Calculated properties

According to HSE06@PBE, the (110) surface of ZnO [P42/mnm] (5.9 Å film) has an electron affinity of 4.6 eV. Experimentally, ZnO (P63mc) has an electron affinity of 4.2 eV.

At the HSE06@PBE level, the (100) surface plane of ordered Hf₀.₅Zr₀.₅O₂ [Pmmn, no. 59] (5.4 Å film) shows an electron affinity of 1.5 eV.

According to HSE06, an isolated sheet of ordered SnS₁.₅Se₀.₅ has an electron affinity of 5.0 eV.

According to rVV10, an isolated sheet of MoSeTe [P-3m1, no. 164] (2 layers) has an electron affinity of 4.5 eV.

According to rev-vdW-DF2, a sheet of SnBiSbTe4 [R3m] (2 layers) (remark: doubtful) has an electron affinity of 4.5 eV.

At the r²SCAN level, the (001) surface plane of rutile HfO₂ [P4₂/mnm, no. 136] (4.9 Å film) shows an electron affinity of 1.9 eV. Experimentally, HfO2 (phase not stated) has an electron affinity of 2.5 eV.

According to PW91, the (100) surface plane of Ta₂O₅ [Cmmm, no. 65] (9.7 Å film) has an electron affinity of 4.2 eV. In the lab, Ta2O5 (phase not stated) shows an electron affinity of 3.3 eV.

At the RPBE level, a sheet of BiSbTe3 (remark: doubtful) shows an electron affinity of 4.2 eV.

At the GGA-PBEsol level, the (100) surface plane of Al₆P₃As₂Sb [C2, no. 5] (12.0 Å film) shows an electron affinity of 4.5 eV.

According to LDA, the (11-20) surface of GaScN2 [R3m] (6.6 Å film) has an electron affinity of 2.6 eV.

At the GGA-PBE level, the (110) surface of ZnTe [F-43m] (13.1 Å film) shows an electron affinity of 3.7 eV. Experiment gives ZnTe (F-43m) an electron affinity of 3.53 eV.

At the vdW-DF-cx level, the (100) surface of TaPO5 [P4/nmm] (12.9 Å film) shows an electron affinity of 5.1 eV.

At the PBEsol+D3(BJ) level, the (10-10) surface of cinnabar HgTe [P3121] (5.5 Å film) shows an electron affinity of 3.7 eV. Measurements on HgTe (F-43m) find an electron affinity of 5.5 eV.

At the PBEsol+D3 level, an isolated sheet of SiGe₅P₆ (remark: doubtful: the result may have an error that comes from the set-up or the analysis) shows an electron affinity of 4.1 eV.

According to GGA-PBEsol, a sheet of Hf2Zr2Se3S5 has an electron affinity of 5.3 eV.

At the LDA level, the (11-20) surface plane of CaCN₂ [R-3m, no. 166] (5.6 Å film) shows an electron affinity of 1.5 eV.